DFT results

- SnCdS2 (space group P-6m2): rev-vdW-DF2 formation energy -0.4 eV per atom
- CdGe2HfO5 (space group P3m1): GGA-PBE (remark: doubtful: it includes the strain energy of another functional's geometry) formation energy -1.6 eV per atom
- CrNbC2 (space group R-3m): GGA-PBE average DOS within approximately ±0.2 eV of the Fermi level 0.522 states/eV per atom, mean carrier speed at the Fermi energy 3.700 10⁵ m/s, degree of spin polarisation around E_F 29.42 %, maximum spin magnetic moment on a single atom 1.830 μB
- ZrTi2 (space group P6/mmm), +1% equibiaxial strain in (0001): SevenNet-0 (machine-learned potential) mean atomic volume 20 Å^3/atom
- TiReS3Te (space group P3m1): PBE+D3(BJ) density ρ 6.446 g/cm3, mean nearest-neighbor separation 2.456 Å, cell parameter a 3.342 Å, lattice parameter c 12.19 Å, average nearest-neighbor distance at the 3-coordinate Ti site 2.375 Å
- NbW2S3Se3, nanosheet: GGA-PBEsol average DOS within approximately ±0.2 eV of the Fermi level 0.404 states/eV per atom
- KCo2In9 (space group P6/mmm), -1.5% biaxial strain in the (10-10) plane: MACE-MPA-0 (machine-learned potential) mean atomic volume 24 Å^3/atom; vs observed: unstrained KCo2In9 (P6/mmm): volume = 23.63 Å³/atom (293 K, diffraction)
- Co3Ni2Si10 (space group C2/m), -1.5% equibiaxial strain in (001): GGA-PBEsol mean atomic volume 12 Å^3/atom
- portlandite (CaH2O2), +4.5% (0001) biaxial strain, out-of-plane dimension fixed: PBE+D3(BJ) total energy per atom referenced to zero strain 15.96 meV/atom, mean biaxial stress (tension positive) 5.375 GPa
- Pb3ZrTi2O9 (space group Cmmm): r²SCAN cell parameter a 5.678 Å, lattice parameter b 17.01 Å, lattice parameter c 4.032 Å, density ρ 8.123 g/cm3, mean nearest-neighbor separation 2.090 Å, shortest O nearest-neighbour distance 1.900 Å
- Cd2Hg3ZnTe6 (space group P3m1), P3m1 ordering, 30% unlike pairs: r²SCAN mean atomic volume 34 Å^3/atom
- Zn5S3Te2 (space group I4/mmm): PET-OMat-S (machine-learned potential) formation energy -0.3 eV per atom
- GaAlP2 (space group P3m1): GGA-PBEsol lowest zone-center optical phonon frequency (negative if imaginary) 86.40 cm-1
- CuPt-type InGaAs2, -1% equibiaxial strain in (0001): GGA-PBEsol out-of-plane strain ε_⊥ for the (0001) orientation 0.551 %
- PtNiGeSi (space group Pm), +3% equibiaxial strain in (100): GGA-PBEsol average DOS within approximately ±0.2 eV of the Fermi level 0.311 states/eV per atom, total energy per atom referenced to zero strain 17.63 meV/atom, mean biaxial stress (tension positive) 6.146 GPa
- CsCu2Br3 (space group Cmcm), in the unit cell of CsCu2Cl3: HSE03 theoretical lowest direct bandgap 3.050 eV; vs observed: unstrained CsCu2Br3 (Cmcm): optical gap = 3.89 eV (powder, photoluminescence excitation peak at room temperature)